DFT results

[r2SCAN] Ti4Fe16AlSi11 in I4/mmm, (301) surface, no spin: surface energy γ = 2.93 J/m^2
[r²SCAN+U] cubic LuCu3O4 in Pm-3n, #223 (remark: the magnetic order is undecided): largest atom-resolved magnetic moment = 0.43 μ_B, saturation magnetization = 0.27 T, magnitude of the spin polarisation P at the Fermi energy = 100 %, energy gain of the FM state over the most stable alternative spin configuration = 0.0 meV per magnetic atom
[r²SCAN+rVV10] rocksalt ThGe: volume = 28.0 Å³/atom [expt.: volume = 27.72 Å³/atom (diffraction)]
[r2SCAN] W3C2 in Pnma: mass density = 16.84 g/cm^3, formation energy ΔEcp relative to the most competing phases = 265 meV atom⁻¹, cohesive energy of the solid = 7.70 eV atom⁻¹, total DOS at the Fermi energy = 0.38 per eV per atom
[r²SCAN+U] Fe21Ti9O40 in P1: magnetic moment per atom = 0.09 Bohr magnetons per atom
[r2SCAN] cubic Ti9Mo3Al4 in Pm-3m, #221: modulus of elasticity in shear = 58.9 GPa, modulus of elasticity in tension = 156 GPa
[r2SCAN] monoclinic RbNaCoMnSe3 in C2, #5: volume = 29.2 Å³/atom
[r²SCAN+U] GaTi3O6 in I-42d: volume = 11.6 Å³/atom
[HSE06] monoclinic Ba3Mn3O7 in Cc, #9: calculated min. direct gap = 2.54 eV
[r2SCAN] monoclinic La5YGe4 in Cc, #9: mass density = 5.97 g/cm^3, formation energy ΔEcp relative to the most competing phases = 45 meV atom⁻¹, cohesive energy of the solid = 4.81 eV atom⁻¹, total DOS at the Fermi energy = 0.24 per eV per atom
[r2SCAN] Ca2SiO4 in I-42d, (101) surface: surface energy γ = 1.01 J/m^2
[LDA against the same structure relaxed again] B8 MgTe, compare: structure: E − E_ref (LDA, ref: lower-energy structure in the trial report) = -17 meV atom⁻¹
[r²SCAN+U] orthorhombic VSiO3 in Cmcm, #63: bulk modulus = 204 GPa
[r2SCAN] rhombohedral NaMgScTe3 in R3m, #160: bulk modulus = 35 GPa
[r²SCAN+rVV10] monoclinic Bi3NbO5 in Pc, #7: E_form = -1.67 eV atom⁻¹
[r2SCAN] NbGe5 in P21/c: magnetic moment per atom = 0.00 Bohr magnetons per atom